compound, space group, system, functional, remark, result, experiment
MoH2, I4/mmm, in the TiH2 lattice, GGA-PBE, -, electronic DOS in a window of about ±0.2 eV centered on the Fermi energy 0.418 states/eV per atom; average band velocity magnitude at EF 5.454 10⁵ m/s, -
SrZn5, P6/mmm, on the lattice of LaZn5, GGA-PBEsol, -, phonon contribution to the basal-plane electrical resistivity at room temperature 15.78 μΩ-cm; c-axis electron-phonon resistivity at room temperature 10.42 μΩ-cm; dimensionless electron–phonon coupling λel-ph 0.422; average distance an electron travels between collisions at room temperature 9.930 nm, -
Al5W, P6322, -, PET-OMAD-S (machine-learned potential), -, formation energy from the elements -0.14 eV per atom, -
HgCdSSe, P3m1, -, PET-OMAD-S (machine-learned potential), -, elastic tensor component C44 11.94 GPa; Hill-averaged Poisson ratio 0.380; vL (polycrystal) 3.308 km s⁻¹; shear sound speed (polycrystalline) 1.457 km s⁻¹; Debye temperature ΘD from the average sound velocity 163.9 K, -
hcp Re, P63/mmc, -, PBE+rVV10L, -, cell volume per atom 14.9 A^3/atom, volume 14.71 Å³/atom (diffraction)
NiIrRu2, P3m1, -, MACE-MPA-0 (machine-learned potential), without LO-TO splitting, highest optical phonon frequency at Γ 225 cm^-1, -
YNi2P2, I4/mmm, -, AM05, -, electronic DOS in a window of about ±0.2 eV centered on the Fermi energy 0.295 states/eV per atom, -
Cu2LaSi2, I4/mmm, -, GGA-PBEsol, -, bulk resistivity at room temperature 11.9 μΩ-cm, -
SnNi3, P63/mmc, -, GGA-PBE, -, cell volume per atom 13.3 A^3/atom, volume 12.89 Å³/atom (diffraction)
CsCl-type CdLa, -, under 2 GPa, PET-OMAD-S (machine-learned potential), -, cell volume per atom 27.9 A^3/atom, CdLa (Pm-3m) at ambient pressure: volume 29.89 Å³/atom (diffraction)
β-Pd3Mg, -, -, LDA+SOC, -, cell volume per atom 14.5 A^3/atom, -
beta-cristobalite-type GeO2, I-42d, -, GGA-PBEsol, -, cell volume per atom 16.1 A^3/atom, GeO2 (P42/mnm): volume 9.22 Å³/atom (diffraction)
InZr, P4/nmm, -, DFT-LDA, -, electronic DOS in a window of about ±0.2 eV centered on the Fermi energy 1.189 states/eV per atom; average band velocity magnitude at EF 3.300 10⁵ m/s, -
rock-salt NaBr, -, under uniaxial strain of +2% in the [001] direction, MACE-MPA-0 (machine-learned potential), -, cell volume per atom 27.9 A^3/atom, "unstrained NaBr (Fm-3m): volume 26.65 Å³/atom (305 K, diffraction)"
Ga, Cmce, under 20 GPa, MACE-MPA-0 (machine-learned potential), doubtful: it relaxed to a cell whose proportions differ from the given one's by over 8%, cell volume per atom 16.4 A^3/atom, Ga (Cmce) at ambient pressure: volume 19.59 Å³/atom (diffraction)
antifluorite Na2Se, Fm-3m, -, GGA-PBEsol, -, polycrystalline shear modulus in the Voigt-Reuss-Hill approximation 15.22 GPa; E_Hill 38.00 GPa; elastic tensor component C11 45.73 GPa; elastic tensor component C12 14.81 GPa; elastic tensor component C44 15.07 GPa, -